DFT results

Co$_5$Ru in P$\bar{3}$m1, Ir$_{\mathrm{Co}}$ (site 4 of 5), doped with 10% iridium; GGA-PBEsol; average DOS within approximately ±0.4 eV of the Fermi level: 1.092 states/eV per atom; spin polarization near E$_F$: -22.48 %; net μ$_{spin}$ per cell: 13.85 μ_B; largest local spin magnetic moment μ$_{spin}$: 1.688 μ_B
rhombohedral As$_2$Te$_3$, Rh$_{\mathrm{Te}}$ (6-fold site), 1 in every 21 substituted; r2SCAN+D3(BJ); lattice parameter a: 4.136 Å; c-axis lattice parameter: 26.74 Å; mean dopant-site bond length (CN = 6): 2.503 Å; relative change in volume per atom: -5.963 %
TiRu2NiAl2 in P4mm, Cd substituting for Al (next to 5 Al, 4 Ni, 4 Ru and 1 Ti), 1 in 8; PET-MAD-S 1.6 (machine-learned potential); substitution energy E$_{sub}$: 2.16 eV
AlAsO$_4$ in Cmmm, F$_{\mathrm{O}}$ (next to 2 Al and 1 As), 1 in every 32 substituted; HSE06; calculated width of the largest electronic gap close to E$_F$: 2.619 eV; calculated HOMO-LUMO gap: 0.000 eV
Ag$_2$AlInPd$_2$Zr$_2$ in P$\bar{4}$m2, Al$_{\mathrm{In}}^{0}$, 32-atom cell, μ$_i$ = μ$_i$(pure element); mBEEF (remark: doubtful: it includes the strain energy of another functional's geometry); E$_{form}$: -0.23 eV
Al$_2$Mg$_3$O$_{12}$Si$_3$ in Ia$\bar{3}$d, Al$_{\mathrm{Si}}^{0}$, 80-atom cell, μ$_i$ = μ$_i$(pure element); r²SCAN; E$_{form}$: 2.81 eV
BeBr$_3$Tl in C2/m; r²SCAN; cell volume per atom: 29.7 Å^3/atom
Al$_4$N$_6$ScY in Pm; PET-MAD-S 1.6 (machine-learned potential); polycrystalline shear wave velocity: 4.728 km s⁻¹; elastic-constant Debye temperature T$_D$: 711.2 K
BiC$_2$SnY$_4$ in P$\bar{6}$m2; HISS; calculated VBM–CBM gap: 0.00 eV
CaMgCu in P-62m, (10-10) surface, 13.0 Å film; GGA-PBEsol; surface formation energy: 0.87 J m⁻²
Cr$_5$MnTa$_6$(001) slab in Immm, 6.5 Å thick film; r2SCAN+rVV10 (remark: doubtful); spin polarization near E$_F$: -43.12 %
S$_5$Te$_3$Zn$_8$ in Cm, V$_{\mathrm{S}}^{0}$ (site 4 of 5), 32-atom cell, μ$_i$ = μ$_i$(pure element); PET-MAD-S 1.6 (machine-learned potential); E$_{form}$: 3.93 eV
Cd$_3$Se$_2$Te(010) slab in Imm2, 13.2 Å thick film; HSE06; mean nearest-neighbor separation: 2.651 Å; geometric slab thickness excluding atomic radii: 11.49 Å; shortest interatomic distance: 2.600 Å
Br$_6$HgInTl in P312; SevenNet-l3i5 (machine-learned potential); cell volume per atom: 36.7 Å^3/atom
Pb3Cd5S6Te2 in Cm, neutral Cd vacancy (site 4 of 5), 32-atom cell; HSE06; calculated width of the largest electronic gap close to E$_F$: 1.867 eV; calculated HOMO-LUMO gap: 1.867 eV
YLu3W4N12 in C2; AM05; calculated VBM–CBM gap: 2.12 eV
InGa3Al2N6 in P31m, P substituting for N (next to 1 Al and 3 Ga), 1 in 18; MACE-MPA-0 (machine-learned potential); substitution energy E$_{sub}$: 2.18 eV
Ir$_5$NbV$_2$ in Amm2; PET-OMat-S (machine-learned potential); isotropic shear modulus μ (Hill approximation): 130.7 GPa; VRH-averaged elastic modulus E: 337.6 GPa; maximum zone-centre phonon frequency ω$_{max}$ of the modelled cell: 273.5 cm-1; ΔE$_{mix}$ vs. Amm2 V$_3$Ir$_5$ and Amm2 Nb$_3$Ir$_5$: 4.008 meV per atom; polycrystalline Poisson's ratio ν (Hill average): 0.292; longitudinal sound velocity v$_l$ (polycrystalline): 5.202 km s⁻¹
hexagonal LiO, Fe$_{\mathrm{Li}}$ (site 1 of 2), 1 in every 36 substituted; r²SCAN; lattice parameter a: 3.104 Å; c-axis lattice parameter: 7.688 Å; mean dopant-site bond length (CN = 6): 2.031 Å; relative change in volume per atom: 0.681 %
IrNiO$_4$(110) slab in I4$_1$md, 6.6 Å thick film; LDA; total magnetic moment per atom: 0.00 μB per atom
CN$_2$Ni in Cmcm; vdW-DF-C09 (remark: doubtful); calculated width of the largest electronic gap close to E$_F$: 0.317 eV; calculated HOMO-LUMO gap: 0.317 eV
MgPt$_2$Sc$_2$(100) slab in P4/mbm, 3.7 Å thick film; r²SCAN; mean nearest-neighbor separation: 2.569 Å; geometric slab thickness excluding atomic radii: 2.522 Å; shortest interatomic distance: 2.547 Å
V5W4Ru in P4/mmm; SevenNet-0 (machine-learned potential); isotropic shear modulus μ (Hill approximation): 28.13 GPa; VRH-averaged elastic modulus E: 81.12 GPa; C$_{11}$: 299.4 GPa; C$_{12}$: 197.4 GPa; C$_{13}$: 196.7 GPa; C$_{33}$: 322.3 GPa
MgS$_3$Te$_2$Zn$_4$(11$\bar{2}$0) slab in R3m, 6.0 Å thick film; HSE03 (remark: doubtful: it includes the strain energy of another functional's geometry); surface formation energy: 0.25 J m⁻²
F$_2$O$_6$P$_2$Ti in P$\bar{3}$m1, 2D sheet, 1L nanosheet; HISS; valence band maximum below the vacuum level: 9.83 eV
FeMn$_2$O$_9$Sr$_3$ in P3m1; r²SCAN; largest local spin magnetic moment μ$_{spin}$: 3.196 μ_B
AuCu$_2$Zn in I4/mmm; GGA-PBEsol; elastic-constant Debye temperature T$_D$: 252.1 K
O$_4$TaTb in C2/c; MGGAC; largest local spin magnetic moment μ$_{spin}$: 5.838 μ_B; vs experiment: ordered moment 7.5 μB (monoclinic fergusonite (M), for Tb, 1.5 K, powder neutron diffraction)
Bi$_2$IInS$_4$ in C2/m, As$_{\mathrm{S}}$ (next to 1 Bi and 2 In), 1 in every 24 substituted; GGA-PBEsol; substitution energy E$_{sub}$: 2.05 eV
Ba$_2$CuO$_8$P$_2$ in C2/m; GGA-PBEsol (remark: not the ground state); total magnetic moment per atom: 0.08 μB per atom
TaW$_6$(101) slab in I4/mmm, 9.4 Å thick film; r²SCAN; surface formation energy: 4.22 J m⁻²
CHf$_2$N$_2$Ti in P$\bar{3}$m1, N$_{\mathrm{C}}^{0}$, simulation box of 24 atoms; GGA-PBEsol; average DOS within approximately ±0.4 eV of the Fermi level: 0.326 states/eV per atom